{"formula": "monoclinic Al1 As6 Ga5", "sg": "Cm, no. 8", "case": "-0.75% biaxial strain in the (001) plane", "xc": "PBE", "average volume per atom [Å3/atom]": 23.6}
{"formula": "tetragonal Ta1 Ti1 W2", "sg": "P4/mmm, no. 123", "xc": "MS2", "average volume per atom [Å3/atom]": 16.0}
{"formula": "R8 Si", "sg": "R-3", "case": "at 2.5 GPa", "xc": "GFN1-xTB (tight binding)", "average volume per atom [Å3/atom]": 19.3, "lab value": "Si (Fd-3m) at ambient pressure: volume 20.02 Å³/atom (298 K, diffraction)"}
{"formula": "TiOF", "sg": "R-3m", "case": "+0.5% biaxial strain in the (0001) plane", "xc": "AM05", "N(E) within ~0.2 eV of E_F [states/eV per atom]": 0.743, "spin polarization near E_F [%]": 90.79, "max. atomic spin moment m_s [μ_B]": 0.913}
{"formula": "rutile titania", "sg": "P4₂/mnm, no. 136", "case": "-1% biaxial strain in the (001) plane", "xc": "r2SCAN", "softest optical mode frequency at q = 0 (negative if unstable) [1/cm]": 85.19, "direction-averaged optical dielectric constant": 7.036, "orientationally averaged refractive index in the long-wavelength limit": 2.652, "lab value": "unstrained TiO2 (rutile, P42/mnm): electronic permittivity 7.33 (low temperature), refractive index 2.616 (at 589 nm, lower of two principal indices)"}
{"formula": "Zn5Se2Te3", "sg": "I-4m2", "case": "-3% uniaxial strain along [001]", "xc": "PBE", "theoretical minimum direct band gap [eV]": 0.929}
{"formula": "trigonal Mn1 Nb1 P2", "sg": "P3̄m1, no. 164", "xc": "PBE", "remark": "doubtful: it includes the strain energy of another functional's geometry", "formation energy per atom [eV atom⁻¹]": -0.73}
{"formula": "Nb2Cr2CN", "sg": "P4mm", "case": "+3% uniaxial strain along [100], other dimensions held", "xc": "r2SCAN+rVV10", "N(E) within ~0.2 eV of E_F [states/eV per atom]": 0.444}
{"formula": "ordered PbSe₀.₅S₀.₅", "case": "2D form", "xc": "LDA", "valence band maximum below the vacuum level [eV]": 4.51}
{"formula": "tetragonal Al2 Cu1 Ru1", "sg": "P4/mmm, no. 123", "xc": "PBEsol", "average volume per atom [Å3/atom]": 13.0}
{"formula": "monoclinic Cd2 Hg1 S5 Zn2", "sg": "Cm, no. 8", "case": "+1% uniaxial strain along [010], other dimensions held", "xc": "Stillinger-Weber (force field)", "strain-induced change in total energy [meV/atom]": 0.903, "uniaxial stress (tension positive) [GPa]": 1.292}
{"formula": "orthorhombic Ba₂SnO₄ (dibarium stannate)", "sg": "Pnma, no. 62", "xc": "vdW-DF-cx", "theoretical band-gap energy [eV]": 3.04}
{"formula": "RuCoSi2", "sg": "P21", "case": "-1% biaxial strain in the (001) plane", "xc": "PBEsol", "remark": "doubtful: the average over energy may be far from the value at the Fermi level itself, and can even change the other way", "N(E) within ~0.2 eV of E_F [states/eV per atom]": 0.673, "spin polarization near E_F [%]": -9.55}
{"formula": "monoclinic Co1 Ge4 Ni1 Pd2", "sg": "Pm, no. 6", "case": "+1.5% uniaxial strain along [001], other dimensions held", "xc": "SevenNet-0 (machine-learned potential)", "remark": "doubtful: it relaxed to a cell whose proportions differ from the given one's by over 8%", "strain-induced change in total energy [meV/atom]": 1.392, "uniaxial stress (tension positive) [GPa]": 1.923}
{"formula": "monoclinic Al2 In1 N3", "sg": "Cm, no. 8", "case": "+0.8% biaxial strain in the (100) plane", "xc": "PBE", "electron effective mass m* [m₀]": 0.21}
{"formula": "hcp elemental sodium", "xc": "PBEsol", "average volume per atom [Å3/atom]": 36.4, "lab value": "volume 37.81 Å³/atom (5 K, diffraction)"}